Computed values

We ran r²SCAN on GaP (gallium(III) phosphide) and found that its shear modulus is 58 GPa and its Young's modulus is 142 GPa. Experimentally, it has a shear modulus of 55.3 GPa (isotropic average of measured elastic constants) and a Young's modulus of 142.9 GPa (zincblende, isotropic polycrystal average). When Co$_{2}$NaO$_{4}$ (R$\bar{3}$m) is calculated with r²SCAN, the shear modulus is 54 GPa and the Young's modulus is 138 GPa.